Calculated properties

According to evGW@r²SCAN, perovskite strontium stannate in Pnma, No. 62 has a calculated largest energy gap near the Fermi level of 4.385 eV and a calculated HOMO-LUMO gap of 4.385 eV. When SrSnO3 (Pnma) is measured, the band gap is 4.0 eV (approximate value). At the mTASK level, a substitutional Sn impurity at the Mg site (6-fold site) in majindeite (Mg$_2$Mo$_3$O$_8$) (1 out of 4) (remark: doubtful: a label or description may not fit the structure that was computed) shows a calculated largest energy gap near the Fermi level of 0.748 eV and a calculated HOMO-LUMO gap of 0.000 eV. According to B1WC, a substitutional Lu impurity at the Ag site in tetragonal AIS (25% Lu doping) has a calculated largest energy gap near the Fermi level of 0.421 eV, a calculated HOMO-LUMO gap of 0.000 eV and a maximum local spin moment of 0.000 Bohr magnetons. As measured, undoped AgInS2 (chalcopyrite, I-42d) has a band gap of 1.9 eV (direct, at unspecified low temperature, electroreflectance). At the PBE0 level, a neutral Pb-on-Zn antisite in Rb4Zn2PbSn in Amm2 (32-atom cell) (remark: doubtful) shows a calculated largest energy gap near the Fermi level of 0.991 eV, a calculated HOMO-LUMO gap of 0.991 eV and a net spin magnetic moment per cell of 2 Bohr magnetons. At the HSE06+D3(BJ) level, a substitutional Bi impurity at the Se site (site 1 of 2) in HfZr$_3$S$_6$Se$_2$ in Cm, No. 8 (25% Bi doping) shows a calculated largest energy gap near the Fermi level of 0.368 eV and a calculated HOMO-LUMO gap of 0.000 eV. At the rVV10 level, neutral Pt on the Mg site in MgPt$_3$O$_8$ in R$\bar{3}$m, No. 166 (48-site supercell) shows a calculated largest energy gap near the Fermi level of 1.150 eV and a calculated HOMO-LUMO gap of 0.000 eV. At the GW (G₀W₀@r²SCAN) level, Y2GeO5 in C2/c shows a calculated largest energy gap near the Fermi level of 6.080 eV and a calculated HOMO-LUMO gap of 6.080 eV. At the hybrid DFT (HSE06) level, a substitutional B impurity at the Cu site in chalcopyrite copper gallium disulfide (1 out of 8) (remark: doubtful) shows a calculated largest energy gap near the Fermi level of 1.241 eV. Experiment gives undoped CuGaS2 (chalcopyrite, I-42d) a band gap of 2.53 eV (298 K, direct). According to hybrid DFT (HSE06), Sb substituting for Cu in Cu2O in Pn-3m (1 in 16) has a calculated largest energy gap near the Fermi level of 0.310 eV, a calculated HOMO-LUMO gap of 0.310 eV and a maximum local spin moment of 0.281 Bohr magnetons. Measurements on undoped Cu2O (cuprite, Pn-3m) find a band gap of 2.17 eV. At the RS-DDH level, a neutral Cd self-interstitial in Cd$_7$HgS$_7$Se in Cm, No. 8 (32-site supercell) shows a calculated largest energy gap near the Fermi level of 1.089 eV and a calculated HOMO-LUMO gap of 1.089 eV. At the DFT (r2SCAN) level, a neutral Se vacancy (3-fold site) in a sheet of Bi2SSe2 (35-atom cell) shows a calculated largest energy gap near the Fermi level of 0.815 eV and a calculated HOMO-LUMO gap of 0.815 eV. According to rev-vdW-DF2, Te substituting for I in SbSeI in P21/c (1 in 12) has a calculated largest energy gap near the Fermi level of 1.021 eV and a calculated HOMO-LUMO gap of 0.000 eV. Experimentally, undoped SbSeI (SbSI type, Pnma) has a band gap of 1.61 eV.